Simulation summary

When O₄SiSn (I4̄) is calculated with MACE-MPA-0 (machine-learned potential), the atomic volume is 19 Å^3/atom.
When CGe₂HfSi₂ (Imm2) is calculated with DFT (PBE), the atomic volume is 19 Å^3/atom.
We ran DFT (PBE) on C₂FV₃ (P4̄m2) ((001) biaxial strain, ε = +2.4%) and found that its atomic volume is 11 Å^3/atom.
When B20 osmium monosilicide ((111) biaxial strain, ε = -2%) is calculated with DFT (PBEsol), the atomic volume is 13 Å^3/atom. In experiments on unstrained OsSi (P213), the volume is 13.22 Å³/atom (diffraction).
We ran DFT (PBE) on rocksalt tin monosulfide and found that its atomic volume is 25 Å^3/atom. Experiment gives it a volume of 24.39 Å³/atom (diffraction).
We ran MACE-MPA-0 (machine-learned potential) on chromium antimonide (P6₃/mmc) (input structure: wurtzite (B4)) and found that its atomic volume is 26 Å^3/atom.
When CuCl2 (Pnnm) (-1% biaxial strain in the (010) plane) is calculated with DFT-LDA (remark: doubtful), the atomic volume is 19 Å^3/atom. As measured, unstrained CuCl2 (C2/m) has a volume of 21.92 Å³/atom (diffraction).
When PtSi₂Zr (Pmc2₁) (ε_[010] = -2%, uniaxial) is calculated with DFT (PBEsol), the atomic volume is 16 Å^3/atom.
When AlGaP₂ (P3m1) is calculated with DFT-LDA, the atomic volume is 20 Å^3/atom.
When RbVO3 (Pbcm) is calculated with PBE+U, the atomic volume is 19 Å^3/atom. Measurements on it find a volume of 17.18 Å³/atom (diffraction).
We ran PET-OMat-S (machine-learned potential) on Mg2TlAlCl8 (Cmmm) (at 1.5 GPa) (remark: doubtful: it relaxed to a cell whose proportions differ from the given one's by over 8%) and found that its atomic volume is 26 Å^3/atom.
We ran DFT (r2SCAN) on Y3Sc2BN6 (P2/m) and found that its atomic volume is 13 Å^3/atom.